Within GGA-PBE, alpha-caustic soda (space group No. 63) (remark: doubtful) is found to have a lattice constant b of 11.61 Å. Experiment gives NaOH (Cmcm) b = 11.378 Å (294 K, X-ray diffraction, on the paper's own axes). Within DFT-LDA, AlGe2TaO6 (space group Fm-3m) (at 4 GPa) is found to have a volume of 10.7 Å³ per atom. Cd2CaN2 (cadmium calcium nitride) (space group No. 139) was studied in MACE-MPA-0 (machine-learned potential), where its shear modulus (Hill average) equals 10.45 GPa, its Young's modulus (Hill average) equals 29.75 GPa, its elastic constant C11 equals 126.9 GPa, its elastic constant C12 equals 44.75 GPa, its elastic constant C13 equals 34.70 GPa and its elastic constant C33 equals 105.9 GPa. Within GGA-PBEsol, BiScAl2O6 (bismuth scandium aluminum oxide) (space group No. 121) (external pressure of 4 GPa) is found to have a volume of 9.8 Å³ per atom. Within PBE+D3(BJ), Mo1 S3 Se1 W1 (space group No. 156) (sheared by +4.5% between the [1-100] and [11-20] axes) is found to have an energy relative to the unstrained cell of 10.18 meV/atom and a shear stress of 4.029 GPa. Hf3CrN4 (hafnium chromium nitride) (space group No. 221) (fixed Hf3TiN4 cell) was studied in SevenNet-l3i5 (machine-learned potential), where its longitudinal speed of sound in a polycrystal equals 5.488 km/s, its transverse speed of sound in a polycrystal equals 2.813 km/s and its elastic Debye temperature equals 418.6 K. Within GGA-PBEsol, Mg3ZnSe4 (magnesium zinc selenide) (space group No. 166) is found to have a calculated smallest direct gap of 1.230 eV. Al2 As1 Sb1 (space group No. 160) (+1.5% biaxial (0001) strain at constant perpendicular cell length) was studied in DFT-LDA, where its mean in-plane stress, positive in tension equals 2.154 GPa. CuBiN2 (copper bismuth nitride) (space group No. 122) was studied in PET-MAD-S 1.6 (machine-learned potential), where its shear modulus (Hill average) equals 26.49 GPa, its Young's modulus (Hill average) equals 74.13 GPa, its elastic constant C11 equals 128.6 GPa, its elastic constant C12 equals 112.6 GPa, its elastic constant C13 equals 116.2 GPa and its elastic constant C33 equals 170.7 GPa. Within PBE+D3(BJ), Al4 As3 P1 (space group No. 25) is found to have a formation energy of -0.46 eV per atom. the Au-Ni compound AuNi2 (space group No. 139) (AFM stacking of FM (100) layers) was studied in GGA-PBEsol (remark: doubtful), where its density of states within about 0.4 eV of the Fermi level equals 1.465 states/eV per atom. Within PET-OMat-S (machine-learned potential), Cd3 S5 Se1 Zn3 (space group No. 8) is found to have a volume of 23.7 Å³ per atom. Within PET-OMat-S (machine-learned potential), the Sc-Ta-Mo compound ScTaMo4 (space group No. 216) (remark: without LO-TO splitting) is found to have a highest zone-center phonon of 351 cm⁻¹. Within GGA-PBE, CuInO2 (space group R3m) (+1.5% uniaxial strain along [11-20]) is found to have a mean transverse strain of -1.050 %. Sn (space group Pm-3m) was studied in vdW-DF-cx, where its bulk modulus equals 54 GPa. When Sn (tetragonal, I41/amd) is measured, the bulk modulus is 58 GPa (298 K). Within HSE, a sheet of Hf1 S1 Se1 (uniaxial strain ε_xx = -1.6%, x ∥ shortest lattice vector) is found to have an electron affinity of 4.85 eV. ZnCdSn2O6 (zinc cadmium tin oxide) (space group No. 8) (under uniaxial strain of -1.5% in the [001] direction) was studied in GGA-PBE, where its volume equals 14.0 Å³ per atom. Within PBE+U, MgMnZn8O10 (magnesium manganese zinc oxide) (space group No. 156) is found to have a largest spin moment on one atom of 4.560 μB. Within GGA-PBEsol, Sr2NiReO6 (strontium nickel rhenium oxide) (space group No. 225) (remark: doubtful) is found to have a volume of 12.0 Å³ per atom. Measurements on Sr2NiReO6 (I4/m) find a volume of 12.17 Å³/atom (diffraction). Within GGA-PBE, SrPbTi2O6 (space group P4/mmm) (at 3 GPa) (remark: doubtful) is found to have an electron effective mass of 0.65 electron masses. Within r²SCAN+rVV10, Ge2ScInS5 (space group P3m1) is found to have an elastic constant C44 of 8.00 GPa and a Poisson's ratio (Hill average) of 0.315. Within GGA-PBE, Sb2 Si1 Zn1 (space group No. 123) is found to have a calculated band gap of 0.00 eV. Within GGA-PBE, magnesium difluoride (space group No. 205) (external pressure of 20 GPa) is found to have a calculated band gap of 8.12 eV. As measured, MgF2 (P42/mnm) at ambient pressure has a band gap of 12.4 eV (reflectance). Within GGA-PBE, ScGaN2 (space group R-3m) (+0.5% biaxial strain in the (10-10) plane) is found to have a volume of 10.7 Å³ per atom.